crystal  symmetry  case  observed  functional  shear modulus μ [GPa]  E-modulus [GPa]
In5 Pt1 Tb1  P4/mmm, no. 123  -  -  r2SCAN+rVV10  33  87
Mn4 Os1 V5  P4/mmm, no. 123  no spin  -  r2SCAN  137  352
Au3 Zr1  Pmmn, no. 59  -  -  r2SCAN+rVV10  52  142
C5 Sc1 Ta5  C2/m, no. 12  -  -  r2SCAN  178  440
V2SiC  P63/mmc  -  -  r2SCAN  130  326
Ba3 Ga5  P63/mmc, no. 194  -  -  r2SCAN  20  50
As1 Hg1 Li1 O4  Pnma, no. 62  -  -  r2SCAN  15  42
Ge1 Hf8 Se32 Te7  C2/m, no. 12  -  -  LDA  22  55
Na3 O6 Sr2 Ta1  Fddd, no. 70  -  -  r2SCAN  40  101
Zr3SiN  Cmcm  -  -  r2SCAN+rVV10  105  262
24R-carborundum  -  -  SiC (phase not stated): shear modulus 192 GPa (ceramic, armour-grade tile, density 3.154 g/cm3, ultrasonic); SiC (α, P63mc): Young's modulus 390 GPa (ceramic, sintered)  r2SCAN+rVV10  203  470
Gd3 In1  Pm-3m, no. 221  -  -  r2SCAN  32  79
HoTaN2  P63/mmc  -  -  r2SCAN  182  446
As1 O3 Sc1  R3m, no. 160  -  -  r2SCAN+rVV10  33  90
Cl2 Ni2 O3 Te1  P21/m, no. 11  -  -  r2SCAN+U+rVV10  27  71
elpasolite cesium lithium yttrium chloride  Fm-3m, no. 225  -  -  r2SCAN  12  31
Pd7Se4  P21212  -  -  r2SCAN+rVV10  30  85
B5 Ir2 Pt1 Ru2  Imm2, no. 44  -  -  r2SCAN  120  314
Hf1 O6 Sc1 Ta1  P321, no. 150  -  -  r2SCAN  101  262
C4 N6  Cmce, no. 64  -  -  r2SCAN+rVV10  6  16
Nd2Mn3CuGe4  P-4m2  -  -  r2SCAN  57  140
Ge6 Li3 O16 Zn3  P21, no. 4  -  -  r2SCAN  70  181
InVO4  P-1  -  -  r2SCAN  40  105
calcium sulphate (CaSO4)  Cmcm, no. 63  -  shear modulus 29.3 GPa (295 K, Voigt-Reuss-Hill average of measured elastic constants), Young's modulus 87 GPa (anhydrite)  r2SCAN  27  67